Simulation summary

Calculations on Sr2SnSbAs [P21/m] with HSE06 yield a calculated Eg^dir of 1.07 eV, a calculated E_gap with SO coupling of 0.66 eV and a calculated lowest direct bandgap including spin-orbit interaction of 1.03 eV. Calculations on tetragonal La3Ta2O2N5 [I4/mmm, No. 139] with r²SCAN yield a calculated Eg^dir of 0.89 eV and a calculated E_gap with SO coupling of 0.75 eV. With HSE06, we obtain for tetragonal K3NiF6 (potassium hexafluoronickelate(III)) [I4/m, No. 87] a calculated Eg^dir of 3.35 eV. Calculations on hexagonal Cu2U3Se7 [P63, No. 173] with r²SCAN yield a calculated Eg^dir of 0.38 eV and a calculated E_gap with SO coupling of 0.23 eV. With HSE06, we obtain for tetragonal BiPd2F11 [I4/mcm, No. 140] a calculated Eg^dir of 2.92 eV, a calculated E_gap with SO coupling of 2.70 eV and a calculated lowest direct bandgap including spin-orbit interaction of 2.84 eV. Calculations on CaZn(AsO4)F [C2/c] with HSE06 yield a calculated Eg^dir of 5.52 eV and a calculated E_gap with SO coupling of 5.33 eV. With HSE06, we obtain for triclinic RuAs4 [P-1, No. 2] a calculated Eg^dir of 1.43 eV and a calculated E_gap with SO coupling of 1.17 eV. Calculations on orthorhombic Cs3WS4 [Pnma, No. 62] with r²SCAN+rVV10 yield a calculated Eg^dir of 0.27 eV and a calculated E_gap with SO coupling of 0.25 eV. Calculations on orthorhombic EuGa2Te4 [Cccm, No. 66] with HSE06 yield a calculated Eg^dir of 0.82 eV. Experimentally, EuGa2Te4 (Imma) has a band gap of 1.1 eV (powder, 295 K, diffuse reflectance). With HSE06, we obtain for tetragonal La2NbO5 [I4/m, No. 87] a calculated Eg^dir of 2.48 eV and a calculated E_gap with SO coupling of 2.48 eV. Calculations on trigonal CsLaMo2O8 [P-3m1, No. 164] with HSE06 yield a calculated Eg^dir of 5.69 eV and a calculated E_gap with SO coupling of 5.62 eV. With HSE06, we obtain for monoclinic CdHCl3 [P21/m, No. 11] a calculated Eg^dir of 5.15 eV and a calculated E_gap with SO coupling of 5.04 eV. Calculations on orthorhombic MgHF [Pmn21, No. 31] with HSE06 yield a calculated Eg^dir of 6.38 eV and a calculated E_gap with SO coupling of 6.05 eV. With HSE06, we obtain for RbBiCu2F8 [I422] a calculated Eg^dir of 4.93 eV and a calculated E_gap with SO coupling of 4.61 eV. Calculations on C2H3N3O4SZn [P-1] with HSE06 yield a calculated Eg^dir of 6.48 eV and a calculated E_gap with SO coupling of 6.48 eV. Calculations on Na2CuMnO4 [P2/m] with HSE06 yield a calculated Eg^dir of 1.98 eV. With HSE06, we obtain for InAlSe2 [Cm] a calculated Eg^dir of 1.76 eV and a calculated E_gap with SO coupling of 1.14 eV. With HSE06, we obtain for trigonal KBiVCl6 [P-31c, No. 163] a calculated Eg^dir of 3.15 eV and a calculated E_gap with SO coupling of 2.16 eV. With HSE06, we obtain for Na2BeGe2O6 [Fdd2] a calculated Eg^dir of 5.43 eV and a calculated E_gap with SO coupling of 5.43 eV. With HSE06, we obtain for HP-bismuth oxide a calculated Eg^dir of 2.63 eV, a calculated E_gap with SO coupling of 2.51 eV and a calculated lowest direct bandgap including spin-orbit interaction of 2.51 eV. In the lab, Bi2O3 (phase not stated) shows a band gap of 2.8 eV (n-type electrode). In the lab, Bi2O3 (β, tetragonal, P-421c) shows a band gap of 2.58 eV. Calculations on rhombohedral In2Ti6Si2O(PO4)12 [R-3, No. 148] with HSE06 yield a calculated Eg^dir of 4.49 eV and a calculated E_gap with SO coupling of 4.49 eV. Calculations on C22H22Cl2S2 [P-1] with HSE06 yield a calculated Eg^dir of 3.40 eV and a calculated E_gap with SO coupling of 3.25 eV. Calculations on monoclinic Rb3Ba2NpTe6 [C2/m, No. 12] with HSE06 yield a calculated Eg^dir of 0.62 eV. With HSE06, we obtain for AgCd3Br8 [C2/m] a calculated Eg^dir of 0.58 eV.